| crystal | symmetry | case | functional | remark | result | observed |
|---|---|---|---|---|---|---|
| TiRu2O6 | C2/m | no spin | r2SCAN | - | density ρ 6.25 g/cm^3; cohesive energy 5.60 eV atom⁻¹; total density of states (TDOS) at E_F 0.658 per eV per atom | - |
| FeRu2B | P-6m2, hexagonal | - | r2SCAN | - | density ρ 9.59 g/cm^3; cohesive energy 5.92 eV atom⁻¹; total density of states (TDOS) at E_F 0.53 per eV per atom | - |
| Y2MnCoSi2 | P2_1/m, monoclinic | - | r2SCAN | - | heat of formation -0.66 eV atom⁻¹ | - |
| MnO | P21/c | - | r2SCAN+U | - | atomic volume 13.9 A^3/atom | MnO (Fm-3m): volume 11.02 Å³/atom (diffraction) |
| PbTi11N11 | P4/nmm, tetragonal | no spin | r2SCAN | - | heat of formation -1.79 eV atom⁻¹ | - |
| CaMgMnN2 | P-3m1, trigonal | - | HSE06 | - | calculated smallest direct gap 1.59 eV | - |
| Y3MnO6 | P2/c, monoclinic | - | r2SCAN+U | - | atomic volume 13.1 A^3/atom | - |
| CuAl2SbO6 | P6_3/mcm, hexagonal | - | r2SCAN+rVV10 | - | heat of formation -2.03 eV atom⁻¹ | - |
| Ru2WO7 | P2_1, monoclinic | - | r2SCAN+rVV10 | - | heat of formation -1.64 eV atom⁻¹ | - |
| BaY2TiO6 | Pnma | - | r2SCAN+rVV10 | - | heat of formation -3.64 eV atom⁻¹ | - |
| Cu2NiO3 | Pmmn, orthorhombic | - | r2SCAN+U | - | modulus of elasticity in shear 65 GPa; tensile modulus 166 GPa | - |
| Cs2BaSi4 | P2_13, cubic | no spin | r2SCAN | - | modulus of elasticity in shear 6.2 GPa; tensile modulus 17.1 GPa | - |
| MgCo3Zn2 | P6/mmm, hexagonal | - | r2SCAN | the magnetic order is undecided | net magnetization 0.83 μB per atom | - |
| AgNbS3 | P3_1, trigonal | - | r2SCAN | - | net magnetization 0.00 μB per atom | - |
| GaC3N5 | Pm | - | r2SCAN+rVV10 | - | heat of formation -0.04 eV atom⁻¹ | - |
| LiMgNbO4 | P4_122, tetragonal | - | r2SCAN | - | calculated smallest direct gap 4.39 eV | - |
| zinc telluride | P6_422, hexagonal | - | HSE06+D3 | - | atomic volume 24.7 A^3/atom | ZnTe (F-43m): volume 28.22 Å³/atom (diffraction) |
| HfVPd6 | Fm-3m, cubic | double counting: fixed, bands: r2scan, kelvin: 600 | r2SCAN+DMFT at 600 K with a fixed double counting | - | magnetic-ion share of the DMFT DOS at the gap edge where that share is smaller (0 if gapless or if a wide band sets the gap) 0.00 % | - |
| La2HfO4 | Cmce, orthorhombic | - | r2SCAN | - | heat of formation -3.38 eV atom⁻¹ | - |
| SrMnO2 | Pmmn, orthorhombic | - | HSE06 | - | calculated smallest direct gap 2.92 eV | - |
| Mn2PdBi2 | Cm | - | r2SCAN+rVV10 | - | density ρ 9.32 g/cm^3; energy above the convex hull of competing phases 55 meV/atom; cohesive energy 3.47 eV atom⁻¹; total density of states (TDOS) at E_F 0.37 per eV per atom | - |
| Fe3GaAl2 | C2/m, monoclinic | double counting: fixed, bands: r2scan, kelvin: 600 | r2SCAN+DMFT at 600 K with a fixed double counting, paramagnetic | - | paramagnetic DMFT band gap 0.0 eV; largest long-lived local moment along one axis in paramagnetic DMFT 1.50 μ_B; largest DMFT instantaneous on-site magnetic moment (z component) 2.14 μ_B | - |
| pyrochlore gadolinium ruthenate | - | - | r2SCAN | - | density ρ 7.79 g/cm^3; energy above the convex hull of competing phases -14 meV/atom; cohesive energy 6.08 eV atom⁻¹ | - |
| SbAsSe3 | P3_1, trigonal | - | r2SCAN+rVV10 | - | incompressibility 16 GPa | - |